crystal	symmetry	system	theory	remark	result	lab value
TiTa4Mo	C2/m	-0.75% uniaxial strain along [100]	EAM (force field)	-	softest optical mode frequency at q = 0 (negative if unstable) 79.66 cm⁻¹	-
BaCuSn	Imm2	lattice parameters set to BaAgSn values	r²SCAN	doubtful	dimensionless electron–phonon coupling λ<sub>el</sub>-ph 0.274; electronic mean free path at T = 300 K 12.08 nm	-
AlInP<sub>2</sub>	Pmn2<sub>1</sub>	-	DFT-LDA	-	calculated electronic band gap 1.39 eV	Al0.5In0.5P (alloy, F-43m): smallest direct gap 2.69 eV (film, 5 K)
GaSb	-	+2.4% (111) biaxial strain	r²SCAN	-	cell volume per atom 29.9 A^3/atom	-
ScAl5N6	P3m1	-1.5% biaxial strain in the (0001) plane	r²SCAN	-	cell volume per atom 10.8 A^3/atom	-
Sn<sub>2</sub>Se<sub>3</sub>S	C2	-	PET-OMat-S+D3(BJ) (machine-learned potential)	doubtful: it relaxed to a cell whose proportions differ from the given one's by over 8%	heat of formation -0.33 eV atom⁻¹	-
PtAgCu<sub>3</sub>	R3m	lattice parameters set to NiAgCu<sub>3</sub> values	GGA-PBEsol	-	softest optical mode frequency at q = 0 (negative if unstable) 57.42 cm⁻¹	-
Ta<sub>5</sub>Pd<sub>2</sub>	I4/mmm	-	PBEsol+DMFT	-	largest screened d-shell local moment in the paramagnetic phase 0.000 μB; largest instantaneous d-electron local moment 0.803 μB; QP mass enhancement 1.004	-
HfPdCuGa<sub>2</sub>	I-4m2	-	r²SCAN+SOC	-	cell volume per atom 15.9 A^3/atom	-
Sn3TeSe8	R-3m	+1.5% shear strain between [11-20] and [0001]	BEEF-vdW	-	ΔE vs. the undeformed cell 0.050 meV atom⁻¹; shear stress 0.034 GPa	-
wurtzite-derived Mg2SbN3	Cmc21	-	GGA-PBEsol	without LO-TO splitting	highest Γ-point phonon frequency 731 cm⁻¹	-
hcp Ca	-	-	PET-OMAD-S (machine-learned potential)	without LO-TO splitting	highest Γ-point phonon frequency 155 cm⁻¹	-
YPt<sub>2</sub>Ga<sub>3</sub>	P6/mmm	-	optB88-vdW	-	density of states N(E) averaged over approximately E<sub>F</sub> ± 0.2 eV 0.357 states/eV per atom	-
Al3As2Sb	P3m1	-	r²SCAN	-	elastic stiffness constant C<sub>13</sub> 34.33 GPa; elastic stiffness constant C<sub>33</sub> 138.7 GPa; elastic stiffness constant C<sub>44</sub> 34.91 GPa; Poisson's ratio from the Hill-averaged bulk and shear moduli 0.256; Vickers hardness H<sub>V</sub> from an empirical formula 6.005 GPa; longitudinal sound speed in the polycrystalline material 5.573 km/s	-
L12 PtPd3	Pm-3m	-	r²SCAN+SOC	-	density of states N(E) averaged over approximately E<sub>F</sub> ± 0.2 eV 1.732 states/eV per atom; average Fermi velocity 2.584 10⁵ m/s	-
LiScNiGe	F-43m	-	WC	-	hole conductivity effective mass (directional harmonic mean) 0.391 m0	-